Within RPA@r²SCAN, Hf₂NbBi (No. 123) is found to have a ΔEf of -0.17 eV per atom.

Bi₄Sb₂S₃ (No. 164) was studied in rVV10, where its me* equals 0.09 mₑ.

Within r²SCAN, NaMgIrH6 (F-43m) is found to have an ε(0) of 14.0.

Within r²SCAN+SOC, WZrTa₂Ge₂ (No. 107) is found to have a density of states within about 0.2 eV of the Fermi energy of 0.503 states/eV per atom.

Ca2IrB (R3m) was studied in SevenNet-l3i5 (machine-learned potential), where its average volume per atom equals 23.7 Å³ per atom.

Within LDA, ZrTaSi₂ (No. 11) (remark: doubtful: it includes the strain energy of another functional's geometry) is found to have a ΔEf of -0.72 eV per atom.

LuGa2Ge2 (I4/mmm) (on the lattice of LaGa2Ge2) was studied in r²SCAN, where its avg. NN distance rNN equals 2.707 Å and its avg. NN distance at the Lu site (18 neighbors) equals 3.458 Å.

Within AM05, ScNaTe₂ (No. 113) (constrained to the ScAgTe₂ lattice) (remark: without LO-TO splitting) is found to have an ω_max(Γ) of 279 cm-1.

In₆P₂As₃Sb (No. 25) was studied in r²SCAN, where its lowest ω_opt(Γ) (< 0 if imaginary) equals 38.27 cm-1, its lattice thermal conductivity at 300 K, averaged over x, y and z equals 14.95 W m-1 K-1 and its isotropic average of the lattice thermal conductivity tensor at 300 K in the absence of isotopic disorder equals 14.98 W m-1 K-1.

In the lab, GeO2 (P42/mnm) shows a = 4.395, c = 2.86 Å (X-ray diffraction) and a density of 6.279 g/cm³ (rutile structure, 298 K). rutile germania was studied in GGA-PBEsol, where its lattice parameter a equals 4.426 Å, its c-axis length equals 2.887 Å, its ρ equals 6.144 g cm⁻³, its avg. NN distance rNN equals 1.885 Å and its average distance d_avg from Ge to the 6 nearest atoms equals 1.896 Å.

Ta5V (Cmmm) (+0.75% biaxial strain in the (010) plane) was studied in r²SCAN, where its density of states within about 0.2 eV of the Fermi energy equals 1.382 states/eV per atom, its elastic strain energy equals 1.560 meV per atom and its average in-plane stress (tensile positive) equals 1.833 GPa.

ordered In₀.₂₅Al₀.₇₅As₀.₂₅Sb₀.₇₅ (No. 38) was studied in rev-vdW-DF2 (remark: doubtful: the gap is so narrow that the bands may be inverted), where its me* equals 0.04 mₑ.

BeZnSeTe (No. 156) was studied in GGA-PBEsol (remark: without LO-TO splitting), where its ω_max(Γ) equals 510 cm-1.

Ta₂Al₃Si (No. 69) was studied in optB88-vdW, where its lowest ω_opt(Γ) (< 0 if imaginary) equals 73.47 cm-1.

Sc6BiSb2S3 (C2/m) was studied in AM05, where its average volume per atom equals 20.8 Å³ per atom.

Rb₃TlIn₄Se₄ (No. 8) was studied in GGA-PBEsol, where its ρ equals 5.297 g cm⁻³, its avg. NN distance rNN equals 2.946 Å, its lattice parameter a equals 8.034 Å, its b equals 10.65 Å, its c-axis length equals 9.291 Å and its conventional unit cell angle β equals 102.9 degrees.

Within MACE-MPA-0 (machine-learned potential), CdMn2ZrO6 (R3) is found to have a bulk modulus B of 143 GPa.

Within vdW-DF-cx, HgSnAsSb (No. 24) is found to have a density of states within about 0.2 eV of the Fermi energy of 0.064 states/eV per atom.

Within SevenNet-l3i5 (machine-learned potential), PbCd₅Se₆ (No. 12) (remark: without LO-TO splitting) is found to have an ω_max(Γ) of 159 cm-1.

LiTiIrSn (No. 216) was studied in PET-OMAD-S (machine-learned potential), where its ΔEf equals -0.67 eV per atom.

Within PET-OMat-S (machine-learned potential), BaMgAsH (No. 156) is found to have a bulk modulus B of 36 GPa.

Mg₂NbO₃ (No. 12) was studied in HSE12 (remark: doubtful: a missing or small moment may come from starting with too little spin, or none), where its calculated Eg equals 0.00 eV.

Within PET-OMat-S (machine-learned potential), Ti₂Se₃ (No. 167) is found to have a lowest ω_opt(Γ) (< 0 if imaginary) of 88.49 cm-1.

TaNbV₃ (No. 8) (pressure: 12 GPa) was studied in GGA-PBEsol (remark: without LO-TO splitting), where its ω_max(Γ) equals 253 cm-1.

Within r²SCAN+D4, NaH2I (P21/m) is found to have an average volume per atom of 24.0 Å³ per atom.

ordered In₀.₂Ga₀.₆Al₀.₂N (No. 160) (ε_biax = +1.6% in the (0001) plane, all other strains zero) was studied in r²SCAN, where its elastic strain energy equals 8.231 meV per atom and its average in-plane stress (tensile positive) equals 6.641 GPa.

Zr8AsP3 (I4mm) was studied in MACE-MPA-0 (machine-learned potential), where its average volume per atom equals 18.3 Å³ per atom.

SnCu (Cmcm) was studied in TPSS, where its density of states within about 0.2 eV of the Fermi energy equals 0.368 states/eV per atom, its average Fermi velocity equals 10.23 10⁵ m/s and its ΔE relative to P63/mmc equals 23.69 meV per atom.

hafnium indium carbide (No. 160) was studied in LDA, where its ΔEf equals -0.78 eV per atom.

Pd₃RhCo₆ (No. 38) was studied in GGA-PBEsol, where its bulk modulus B equals 226 GPa.

TiZrSnS₂Se₄ (No. 8) was studied in r²SCAN+D3(BJ), where its highest Gamma-point phonon wavenumber of the calculated cell equals 326.3 cm-1.

La₄IrZn₃ (No. 123) was studied in vdW-DF-cx (remark: doubtful: it includes the strain energy of another functional's geometry), where its ΔEf equals -0.39 eV per atom.